crystal & space group & system & experimental value & method & remark & result \\
\hline
AuCdAlS$_3$ & Cm & - & - & r²SCAN & - & theoretical smallest direct gap 0.949 eV \\
K$_2$CdSiTe$_4$ & I$\bar{4}$2m & [110]–[001] shear strain: +1.2% & - & GGA-PBEsol & doubtful & one-third of the trace of the high-frequency dielectric tensor 7.354; orientationally averaged refractive index in the long-wavelength limit 2.712 \\
LaPtAl$_4$Ge$_2$ & R$\bar{3}$m & - & - & GGA-PBEsol & - & stiffness matrix element C33 159.4 GPa; stiffness matrix element C44 46.82 GPa; Poisson's ratio (Voigt–Reuss–Hill average) 0.273; longitudinal wave velocity of the polycrystalline aggregate 5.107 km/s; S-wave velocity of the polycrystalline material 2.854 km/s; Debye temperature Θ$_D$ from the average sound velocity 347.7 K \\
TiRuPdGa & I$\bar{4}$m2 & using the ZrRuPdGa cell parameters & - & HSE & - & density of states within about 0.2 eV of the Fermi energy 0.263 states/eV per atom; avg. Fermi velocity v$_F$ 6.797 10⁵ m/s \\
Sc$_3$GaAl$_3$Ge$_2$ & P$\bar{6}$2m & - & - & LDA & - & volume per atom 16.8 Å3/atom \\
Ti$_2$Mo$_2$C$_3$ & C2/m & - & - & r²SCAN & - & density of states within about 0.2 eV of the Fermi energy 0.361 states/eV per atom \\
La5ScIn2N2 & I4/mmm & - & - & r²SCAN & - & unit cell dimension a 7.258 angstrom; lattice parameter c 9.699 angstrom; calculated density 6.481 g/cm3; ⟨d$_{NN}$⟩ 2.657 angstrom \\
CdBeSe$_2$ & I$\bar{4}$2d & - & - & GGA-PBEsol & - & volume per atom 21.7 Å3/atom \\
NaH2N & P-421m & -0.5% biaxial strain in the (001) plane & unstrained NaH2N (Fddd): volume 11.79 Å³/atom (diffraction) & HSE06+D3 & - & volume per atom 9.5 Å3/atom \\
W$_2$MoS$_6$ & Cm & +2.4% equibiaxial strain in (001), other strain components zero & - & PET-OMat-S+D3(BJ) (machine-learned potential) & without LO-TO splitting & ω$_{max}$(Γ) 436 cm^-1 \\
Y$_6$Pd$_2$LiZn$_3$ & I4mm & - & - & MACE-MPA-0 (machine-learned potential) & - & enthalpy of formation -0.48 eV per atom \\
In$_2$Al$_4$N$_3$As$_3$ & P3m1 & - & - & r²SCAN & - & lowest ω$_{opt}$(Γ) (< 0 if imaginary) 30.40 cm^-1 \\
Zn$_3$HgW$_2$O$_8$ & P1 & -1.2% uniaxial strain parallel to [001] & - & HSE & - & theoretical energy gap 1.93 eV \\
Co$_2$CuAl$_2$ & Cm & - & - & GGA-PBEsol & - & density of states within about 0.4 eV of the Fermi energy 0.874 states/eV per atom; spin polarization ratio near the Fermi energy -32.63 %; maximum phonon frequency at Γ (simulation cell) 445.7 cm^-1; maximum spin magnetic moment on a single atom 1.083 Bohr magnetons \\
Hg$_3$SSe$_2$ & P3m1 & - & - & r²SCAN & without LO-TO splitting & ω$_{max}$(Γ) 265 cm^-1 \\
NbW & Cmm2 & - & - & HSE & - & theoretical energy gap 0.00 eV \\
Sr3CaSe8 & P2 & +1.6% uniaxial strain along [001] & - & r²SCAN & - & E(ε) − E(0) 0.661 meV atom⁻¹; applied uniaxial stress (σ > 0 for tension) 0.462 GPa \\
CsNa2SbSeS3 & Cm & - & - & DD-PBE0 & - & theoretical smallest direct gap 4.134 eV \\
GeH & R-3m & on the lattice of SiH & - & HSE06+D3 & - & theoretical energy gap 2.40 eV \\
β-AuSe & - & - & - & r²SCAN-L & - & density of states within about 0.2 eV of the Fermi energy 0.058 states/eV per atom \\
As2OSeS & P1 & - & - & r²SCAN+D4 & - & m$_e$* 0.27 m₀ \\
CuIn$_5$ & P4/mmm & using the AuIn$_5$ cell parameters & - & HSE & - & theoretical energy gap 0.00 eV \\
Au$_2$HfCl$_2$Br$_4$ & C2/m & - & - & LDA & doubtful: it includes the strain energy of another functional's geometry & enthalpy of formation -0.97 eV per atom \\
La6Al2CO & Fm-3m & - & - & HSE & - & density of states within about 0.4 eV of the Fermi energy 0.390 states/eV per atom \\